Within HSE06+D3, trigonal In3Se2S (No. 156) (6 GPa) is found to have a volume of 24.9 Å³ per atom.
monoclinic Pd8SbP2 (No. 12) ((100)-plane biaxial strain: +1.5%) was studied in DFT (PBEsol), where its volume equals 15.2 Å³ per atom.
V5WRu4 (P4/mmm) was studied in optPBE-vdW, where its volume equals 13.9 Å³ per atom.
Within PET-OMAD-S+D3(BJ) (machine-learned potential), α-CF4 (No. 15) (0.5 GPa) is found to have a volume of 13.1 Å³ per atom. Experimentally, CF4 (C2/c) at ambient pressure has a volume of 13.28 Å³/atom (diffraction).
orthorhombic C4H6N2S2Sn (No. 59) was studied in r2SCAN+rVV10+SOC, where its volume equals 13.5 Å³ per atom. As measured, it has a volume of 13.92 Å³/atom (174 K, diffraction).
Within PET-OMAD-S (machine-learned potential), rhombohedral CuCsF6 (No. 148) ((10-10)-plane biaxial strain: +0.5%) is found to have a volume of 16.7 Å³ per atom.
CaLa3Pt2Si2 (Pm) was studied in DFT (PBEsol), where its volume equals 24.6 Å³ per atom.
Within DFT (PBEsol), tetragonal Cd2CoMn (No. 123) is found to have a volume of 15.6 Å³ per atom.